Simulation summary

Within HSE06, Ti3PdNa4S8 [Pm] is found to have a calculated band gap of 0.30 eV.
ZrFeSbO6 [P312] was studied in HSE06, where its calculated band gap equals 3.58 eV.
Experiment gives BiSiTe3 (R-3) a band gap of 0.25 eV (infrared absorption edge). BiSiTe3 [P-31m] was studied in HSE06, where its calculated band gap equals 1.18 eV.
Within HSE06, Sn2RhMgLa [P4/nmm] is found to have a calculated band gap of 0.00 eV.